Computed values

We ran PET-OMat-S (machine-learned potential) on Rb₂NbCl₄Br₂ [I4/mmm] and found that its volume per atom is 32.6 Å³/atom.
We ran PET-OMAD-S (machine-learned potential) on Hf5ScRu4Ga2 [I4/mmm] and found that its volume per atom is 16.9 Å³/atom.
We ran r²SCAN on Ca₁₀N₄SeS₃ [P1] and found that its volume per atom is 20.9 Å³/atom.
We ran r²SCAN on CoGe₂ [C2/m] and found that its volume per atom is 14.3 Å³/atom.
When Cs₄K₃RbHg₄Te₄ [P222] is calculated with HSE06, the volume per atom is 42.5 Å³/atom.
When La₂Zn₂SiGe [C222₁] is calculated with SOGGA, the volume per atom is 21.7 Å³/atom.
When Zn₂In₂GaGe [P1] is calculated with PBEsol, the volume per atom is 19.5 Å³/atom.
We ran vdW-DF2 on Mg₂Ga [P6₃/mmc] and found that its volume per atom is 22.0 Å³/atom. As measured, Mg2Ga (P-62c) has a volume of 20.15 Å³/atom (diffraction).